Crystal & Space group & Case & Theory & Remark & Result & measured \\
\hline
(0 0 1)-oriented SnSTe surface & F$\bar{4}$3m & 16.9 Å thick film & GGA-PBE & - & vacuum work function 5.18 eV & - \\
AlGa$_{2}$PAs$_{2}$ & C2 & - & LDA & - & formation enthalpy -0.42 eV/atom & - \\
CdP4 & P21/c & (010) surface, 10.2 Å film & r²SCAN & doubtful: the cells may differ in a second way, such as a distortion that only some of them made, so their differences needn't come from the stated change & E$_{vac}$ − E$_{VBM}$ 4.78 eV & - \\
ZnCdSSe & Pmm2 & P at the S position, substituted fraction x = 1/8 & GGA-PBE & - & computed largest gap near E$_{F}$ 0.841 eV; computed E$_{LUMO}$ − E$_{HOMO}$ 0.000 eV & Cd0.5Zn0.5S0.5Se0.5 (wurtzite, P63mc): band gap 2.43 eV (film, 300 K, optical transmission) \\
MoWN$_{2}$ & Pmm2 & - & GGA-PBE & - & N(E) within ~0.4 eV of E$_{F}$ 0.518 states/eV per atom & - \\
Nb$_{3}$TaAsP$_{3}$ & Cm & - & GGA-PBE & - & N(E) within ~0.4 eV of E$_{F}$ 0.248 states/eV per atom & - \\
rock-salt NbC & Fm$\bar{3}$m & - & GGA-PBEsol & - & unit-cell parameter a 4.450 Å; calculated density 7.909 g/cc; average distance from each atom to its closest neighbor 2.225 Å; average distance from Nb to its 6 nearest neighbors 2.225 Å & a = 4.469 Å (NaCl type, 293 K), density 7.78 g/cm³ (theoretical density) \\
Ta2WMoSe8 & Pmm2 & neutral Se vacancy (next to 2 Ta and 1 W), 24-atom cell & PBE+D3(BJ) & - & average nearest-neighbor outward relaxation at the defect site -0.136 Å; maximum displacement of a host atom from its unrelaxed position 0.173 Å & - \\
(0 0 1)-oriented scrutinyite-type SnO$_{2}$ surface & - & 10.5 Å thick film & GGA-PBE & - & conduction band minimum below the vacuum level 6.56 eV & SnO2 (P42/mnm): electron affinity 4.3 eV \\
MoNbN$_{2}$ & P$\bar{6}$m2 & neutral Nb vacancy, 48-atom supercell, elemental reference states & r2SCAN+D3(BJ) & - & defect formation energy 0.58 eV & - \\
CuPt-ordered In2PAs & R3m & Pb substituting for In (next to 1 As and 3 P), 1 in 14 & PBE0 & doubtful & net μ$_{spin}$ per cell 1 μ_B & - \\
Al$_{5}$Cd$_{2}$ & I4/mmm & Ga at the Cd position, substituted fraction x = 1/10 & GGA-PBEsol & - & N(E) within ~0.4 eV of E$_{F}$ 0.388 states/eV per atom & - \\